Simulation summary

compound; symmetry; theory; elastic modulus C33 [GPa]; elastic modulus C44 [GPa]; elastic modulus C66 [GPa]; measured
beta-silver iodide; -; BLYP; 33.6; 5.3; 5.8; C33 = 35.4 GPa (wurtzite, 298 K), C44 = 3.73 GPa (β, single crystal, 298 K, constant electric field), C66 = 3.99 GPa (wurtzite, 298 K)
fcc iridium; Fm3̄m, cubic; BEEF-vdW; 550; 247; 247; C44 = 256 GPa (single crystal, 300 K)
perovskite neodymium scandate; -; r2SCAN0; 311; 96.0; 114; -
rhenium tetraboride; P6₃/mmc, hexagonal; r2SCAN+rVV10; 1067; 193; 240; -
alpha-WB; I41/amd; HSE06+D3; 697; 278; 312; -
rock-salt potassium chloride; -; r2SCAN+D3; 51.5; 6.3; 6.3; C44 = 6.3 GPa (NaCl type, single crystal, 298 K)
CaWO4; I41/a; GGA-PBE; 113; 27.7; 34.2; C33 = 130.2 GPa (300 K, ultrasound velocities), C44 = 34 GPa (single crystal, 293 K), C66 = 40.7 GPa (scheelite, single crystal, 298 K)
B2 CdTm; -; RPBE; 72.5; 42.5; 42.5; -
dhcp La; P63/mmc; optB88-vdW; 57.0; 14.7; 15.9; -
ω-tungsten diboride; -; LDA; 743; 249; 238; -
L12 Rh₃Nb; -; r2SCAN+D4; 442; 199; 199; -
eta-TiNi3; P63/mmc; BEEF-vdW; 348; 80.4; 98.1; -